Simulation summary

crystal	space group	case	functional	remark	result
Hf2ZrN	P63/mmc	-	anisotropic Eliashberg theory in PBEsol	-	T_c obtained by solving the anisotropic Eliashberg equations 16.3 K
HoMgSn	I4/mmm	-	r2SCAN, for the best-conducting or the mean polarisation	above a zero of ε1 at 1.46 eV that is too damped to count	lowest plasmon excitation energy (polarization-averaged or polarized along the best-conducting direction) 13.74 eV
ScHfRuRh	F-43m, cubic	-	r²SCAN	-	shear modulus 84 GPa; Young's modulus E 217 GPa
AsSe2	P21	temperature: 600, bands: hse06, carriers: holes, doping: 19	strained cells' levels (r2SCAN, without spin-orbit coupling)	-	hole deformation potential 1.9 eV
LaRu2Ge2	I4/mmm, tetragonal	wavelength: 633, thickness: 10	r2SCAN+rVV10, for the best-conducting or the mean polarisation	above a zero of ε1 at 1.51 eV that is too damped to count	lowest plasmon excitation energy (polarization-averaged or polarized along the best-conducting direction) 14.51 eV
MgMo2O4	Fd-3m, cubic	-	harmonic phonons (r2SCAN+U, with PBEsol+U's Born charges)	-	lowest optical phonon frequency at Γ from r2SCAN+U (negative if imaginary) 128 cm⁻¹; ω_max(Γ) (r2SCAN+U, no LO-TO splitting) 617 cm⁻¹; wavenumber of the softest cell-doubling mode from r²SCAN+U (negative when imaginary) 83 cm⁻¹; r2SCAN+U most negative phonon frequency (0 if no imaginary modes) 0 cm⁻¹; highest lattice vibrational frequency from r2SCAN with a Hubbard U correction 657 cm⁻¹; average phonon frequency (r2SCAN+U) 370 cm⁻¹
huntite-type SmAl3(BO3)4	-	-	the Hubbard-I limit (on PBEsol, with multiplets scaled to measurement)	-	valence of the f ion in the Hubbard-I limit 3; Hubbard-I excitation energy for fⁿ → fⁿ⁺¹ + valence-band hole 4.1 eV
Mg2MnF6	P42/mnm, tetragonal	-	r2SCAN+U, with HSE06's ε∞	-	static relative permittivity 5.8